monoclinic thallium aluminum bromide (TlAlBr4) [#12], 2D form, 2L by PBE0@PBE → calculated minimum direct band gap 4.828 eV
monoclinic aluminum chloride (AlCl3) [#12] by PBE+D3(BJ) → calculated minimum direct band gap 5.226 eV
orthorhombic lithium phosphide (LiP5) [#33], (1 0 0) surface, film thickness 10.5 Å by PBEsol → calculated minimum direct band gap 0.688 eV
rhombohedral SnSiC2 [#160], (11-20) surface, film thickness 10.0 Å by HSE06 → calculated minimum direct band gap 1.406 eV
monoclinic In2SeS [#8] by LDA → calculated minimum direct band gap 1.303 eV
SnPt2S6 [C2/m], sheet, 1 layer by HSE06@PBE → calculated minimum direct band gap 2.649 eV
tetragonal rubidium sodium fluoride (RbNaF2) [#123], (1 1 0) surface, film thickness 10.6 Å by LDA → calculated minimum direct band gap 4.599 eV
vacancy-ordered double perovskite Cs2PtI6, (1 1 1) surface, film thickness 6.5 Å by HSE06@PBE → calculated minimum direct band gap 1.835 eV [experiment: bulk Cs2PtI6 (Fm-3m): optical gap 1.3 eV (powder, UV-vis-NIR with integrating sphere)]
indium antimonide (InSb), (1 1 0) surface, film thickness 13.8 Å by optB88-vdW → calculated minimum direct band gap 0.459 eV [experiment: bulk InSb (zinc blende, F-43m): band gap 0.23 eV (literature experimental data extrapolated to 0 K)]
orthorhombic gallium aluminum phosphide (GaAl2P3) [#44], (0 1 0) surface, film thickness 5.8 Å by PBEsol → calculated minimum direct band gap 0.670 eV
alpha-quartz SiO2, (0001) surface, film thickness 5.5 Å by HSE06@PBE → calculated minimum direct band gap 5.309 eV [experiment: bulk SiO2 (P42/mnm): optical gap 8.75 eV (single crystal, 290 K, optical absorption threshold)]
cubic SrF2 [Fm-3m] by WC → calculated minimum direct band gap 7.113 eV
wurtzite AlSb, (11-20) surface, film thickness 10.9 Å by HSE06@PBE → calculated minimum direct band gap 1.981 eV [experiment: bulk AlSb (cubic): smallest direct gap 2.3 eV (4.2 K, at the Γ point)]
monoclinic SiGeO4 [#4], (1 0 0) surface, film thickness 13.2 Å by PBEsol → calculated minimum direct band gap 0.977 eV
rhombohedral ScSnSbTe4 [#160] by vdW-DF2 → calculated minimum direct band gap 0.484 eV
hexagonal indium sulfide (InS) [#194], 2D form, 3L by HSE06 → calculated minimum direct band gap 2.086 eV [experiment: bulk InS (Pnnm): smallest direct gap 2.44 eV (single crystal, 300 K, optical measurements)]
HfTiSe4 [P21/m] by HSE06 → calculated minimum direct band gap 1.151 eV
WS2 [P63/mmc] by PBE+D3(BJ) → calculated minimum direct band gap 1.835 eV [experiment: smallest direct gap 2.0 eV (300 K, A exciton transition energy, exciton binding not added)]
rhombohedral cadmium chloride (CdCl2) [#166] by PBEsol → calculated minimum direct band gap 3.531 eV [experiment: band gap 6.4 eV (single crystal, near-normal-incidence reflectance)]
tetragonal niobium nitride (NbN) [#109], (1 1 0) surface, film thickness 6.2 Å by PBE (remark: doubtful: the gap is so narrow that the bands may be crossed or inverted) → calculated minimum direct band gap 0.266 eV
thortveitite-type In2Si2O7, (1 1 0) surface, film thickness 5.2 Å by HSE06@PBE → calculated minimum direct band gap 4.048 eV
wurtzite ZnSe, (11-20) surface, film thickness 11.9 Å by HSE06+D3(BJ) → calculated minimum direct band gap 3.052 eV [experiment: bulk ZnSe (wurtzite, P63mc): band gap 2.8 eV (300 K, direct)]
zinc telluride (ZnTe) by PBE0@PBE → calculated minimum direct band gap 2.661 eV [experiment: band gap 2.39 eV (2 K)]
monoclinic Mo2Se3Te [#8], 2D form, 1 layer thick by LDA → calculated minimum direct band gap 1.426 eV [experiment: Mo2Se3Te (alloy, P63/mmc): optical gap 1.42 eV (1 layer, photoluminescence peak)]
monoclinic lead tin oxide (Pb3SnO4) [#6] by LDA → calculated minimum direct band gap 1.526 eV
InAl3P4 [P3m1], (11-20) surface, 9.9 Å film by HSE06@PBE → calculated minimum direct band gap 2.442 eV
orthorhombic lithium silver bromide (LiAg2Br3) [#65] by WC → calculated minimum direct band gap 2.778 eV
rhombohedral indium gallium aluminum antimonide (InGa2Al2Sb5) [#160], (11-20) surface, film thickness 8.9 Å by HSEsol → calculated minimum direct band gap 1.530 eV
trigonal aluminum indium nitride (AlIn5N6) [#157], (10-10) surface, film thickness 10.5 Å by PBE → calculated minimum direct band gap 0.576 eV
monoclinic hafnium titanium oxide (HfTiO4) [#11], (0 1 0) surface, film thickness 7.3 Å by HSE06 → calculated minimum direct band gap 5.103 eV
cotunnite (PbCl2) [Pnma], (010) surface, 4.5 Å film by HSE06@PBE → calculated minimum direct band gap 4.146 eV [experiment: bulk PbCl2 (orthorhombic, Pnma): band gap 4.88 eV (298 K)]
orthorhombic rubidium oxide (RbO) [#71], (1 0 0) surface, film thickness 8.3 Å by WC → calculated minimum direct band gap 1.000 eV